First-principles data

NaLiNb2O6 (R3) / BLYP / energy of formation -2.81 eV per atom
In6As5Sb (P3m1), -3% biaxial strain in the (11-20) plane / DFT-LDA / energy relative to the unstrained cell 17.25 meV/atom / mean in-plane stress, positive in tension -3.304 GPa
HfGeN2 (P4/mmm) / optB88-vdW / elastic Debye temperature 431.4 K
In3GaP4 (Pmmm), at 4.5 GPa / DFT (PBEsol) / volume 18.6 Å³ per atom
Zn5Sn7 (I4mm) / PET-MAD-S 1.6 (machine-learned potential) (remark: without LO-TO splitting) / top optical phonon 182 cm⁻¹
PbSnS2 (R-3m), on the lattice of PbSnSe2 / DFT (r2SCAN) (remark: without LO-TO splitting) / top optical phonon 205 cm⁻¹
WMo3S8 (P-6m2), +1.5% uniaxial strain along [11-20] / PBE+D3(BJ) / energy relative to the unstrained cell 2.447 meV/atom / uniaxial stress, positive in tension 3.143 GPa
body-centered cubic silver / DFT (r2SCAN) / volume 17.4 Å³ per atom [measured: Ag (Fm-3m): volume 16.87 Å³/atom (diffraction)]
Ta5AlSiC3 (R3m) / vdW-DF-C09 / volume 13.4 Å³ per atom
In2GaAs2Sb (P3m1) / DFT (PBE) / density of states within about 0.2 eV of the Fermi level 0.084 states/eV per atom
Al2InGaTeSe3, ultrathin sheet, -1% biaxial strain in its plane / AM05 (remark: doubtful) / computed band gap 0.00 eV
TiRu2NbO8 (Cmmm) / optB88-vdW / net moment 0.15 μB per atom
FeB-type TiSi (Pnma) / MACE-MPA-0 (machine-learned potential) / energy of formation -0.77 eV per atom [measured: formation enthalpy -39.2 kcal/mol (298 K)]
Al2AsSb (Ima2) / RPBE / hole mass (harmonic mean over directions) 0.225 m_e
lead indium tantalate (Pb2InTaO6) (Pmm2) / hybrid DFT (HSE06) / computed band gap 3.63 eV
SiSn (R3m) / DFT (PBE) / energy of formation 0.18 eV per atom
magnesium metasilicate (MgSiO3) (C2/m), +1% biaxial strain in the (001) plane / DFT (PBEsol) / mean electron mass 0.38 electron masses
Ti6PtPd (P4/mmm) / DFT (PBE) / net moment 0.21 μB per atom
Ga3AlPAs3 (Cm) / AM05 / volume 22.6 Å³ per atom
Mn2SeTe (P-6m2), on the lattice of Mn2STe / DFT (PBE) / mean distance to the nearest neighbour 2.662 Å / mean distance from the Se site to its 6 nearest neighbours 2.624 Å
MgCoO2 (Pmn21), +2% biaxial strain in the (010) plane / PBE+U / net moment 0.75 μB per atom
Li3Ag (I4/mmm) / DFT (PBE) (remark: doubtful) / mean Fermi velocity 7.697 10⁵ m/s
Hf3S4Se2 (P3m1) / PBE+D3(BJ) / energy of formation -1.58 eV per atom
Sc2In2YN5 (R3m) / DFT (PBE) / hole mass (harmonic mean over directions) 0.423 m_e